DFT results

hexagonal chromium disilicide by GW (G0W0 from PBE) → calculated band gap 0.47 eV; vs experiment: band gap = 0.4 eV (hexagonal C40, quoted from earlier experiments)
Zn2CdGa2GeO8 in Cm, -1.5% uniaxial strain along [010] by HSE06@PBE → calculated band gap 2.21 eV
KInOSe in Pmm2, +1.2% uniaxial strain along [100] by GGA-PBEsol → calculated band gap 0.00 eV
K<sub>2</sub>IBr in P4/mmm, No. 123 by LAK → calculated band gap 4.62 eV
PtSn<sub>4</sub> in Ccce, No. 68, -3.6% biaxial strain parallel to (001), zero out-of-plane strain by rSCAN → calculated band gap 0.00 eV; vs experiment: unstrained PtSn4 (orthorhombic PtSn4 type, Ccce): band gap = 0 eV (metallic, no gap)
sodium carbide (NaC) in I4<sub>1</sub>/acd, No. 142, under biaxial strain of +2.25% in the (001) plane by HSE06@PBE → calculated band gap 4.68 eV
Li<sub>2</sub>VBiO<sub>6</sub> in R3, No. 146 by mBJ → calculated band gap 2.10 eV
Zn<sub>2</sub>HfSnO<sub>6</sub> in R3, No. 146 by WC → calculated band gap 2.55 eV
TiAl3-type NbGa<sub>3</sub>, under 15 GPa by r2SCAN meta-GGA → calculated band gap 0.00 eV
In<sub>6</sub>P<sub>5</sub>As in P-4m2, No. 115 by HSE06@PBE → calculated band gap 1.14 eV
Li2GaAlO4 in C2/m by r2SCAN meta-GGA → calculated band gap 5.71 eV
Ba<sub>2</sub>TiZrO<sub>6</sub> in Fm-3m, No. 225 by PBEsol+U → calculated band gap 2.61 eV; vs experiment: Ba2TiZrO6 (alloy, Pm-3m): band gap = 3.3 eV (diffuse reflectance)
Al<sub>3</sub>InAs<sub>4</sub> in P-43m, No. 215 by HSE06 hybrid DFT → calculated band gap 1.95 eV
Co2PtCu4 in R3m, -1.2% biaxial strain in the (0001) plane by GGA-PBE → calculated band gap 0.00 eV
hafnium tetrachloride (HfCl<sub>4</sub>) in P2/c, No. 13 by PBE+D3(BJ) → calculated band gap 3.90 eV
LiScF4 in R-3m, +4.5% shear strain between [0001] and [1-100] by GGA-PBE → calculated band gap 5.89 eV
In2PN in P-4m2 by PBE+D3 → calculated band gap 0.00 eV
GaAl<sub>3</sub>P<sub>2</sub>As<sub>2</sub> in Pmm2, No. 25 by PW91 → calculated band gap 1.28 eV
K<sub>3</sub>ZnH<sub>5</sub> in I4/mcm, No. 140, +1.5% biaxial strain parallel to (001), zero out-of-plane strain by GGA-PBEsol → calculated band gap 3.53 eV
indium nitride (InN), under biaxial strain of -0.8% in the (0001) plane by DFT-LDA → calculated band gap 0.00 eV; vs experiment: unstrained InN (wurtzite, P63mc): band gap = 0.69 eV (298 K)
L11 CoPt in R-3m, No. 166 by MS2 → calculated band gap 0.00 eV; vs experiment: CoPt (phase not stated): band gap = 0 eV (metallic, no gap)
cubic perovskite RbCdF3, using the CsCdF3 cell parameters by PBEsol+D3 → calculated band gap 3.08 eV
hexagonal lithium peroxide in P6<sub>3</sub>/mmc, No. 194, under biaxial strain of -0.75% in the (0001) plane by r2SCAN meta-GGA → calculated band gap 2.79 eV; vs experiment: unstrained LiO (P63/mmc): optical gap = 3.0 eV (powder, 295 K, UV/Vis diffuse reflectance)
Sb<sub>4</sub>S<sub>3</sub>SeTe<sub>2</sub>, sheet, uniaxial ΔL/L<sub>0</sub> = +2.4% along the in-plane direction orthogonal to a shortest lattice vector by HSE06@PBE → calculated band gap 0.97 eV
half-Heusler TiNiSi, +0.8% uniaxial deformation along [111] by GW (G0W0 from PBE) → calculated band gap 1.09 eV
In<sub>2</sub>Ga<sub>2</sub>SSe<sub>3</sub> in P3m1, No. 156 by HSE06@PBE → calculated band gap 1.09 eV
anatase-type zirconia, uniaxial ε_[001] = +3%, ε<sub>⊥</sub> = 0 by GGA-PBEsol → calculated band gap 3.94 eV; vs experiment: unstrained ZrO2 (P21/c): band gap = 5.5 eV
Ca2AuN (calcium gold nitride) in Fm-3m, at a pressure of 7.5 GPa by HSE06@PBE → calculated band gap 0.92 eV
MgZnO<sub>2</sub> in R-3m, No. 166, +1.2% uniaxial deformation along [0001] by PBE0@PBE → calculated band gap 4.79 eV; vs experiment: Mg0.5Zn0.5O (alloy): band gap = 4.5 eV (film, metastable solid solution)
HfGeSi<sub>2</sub>O<sub>8</sub> in I-4m2, No. 119 by WC → calculated band gap 1.57 eV
Hf4Se3S5 in Cm, Cm order with 50% unlike pairs by HSE06 hybrid DFT → calculated band gap 1.29 eV
lanthanum platinum bismuthide (LaPtBi) in F-43m, No. 216, at the lattice parameters of LuPtBi by GGA-PBE → calculated band gap 0.00 eV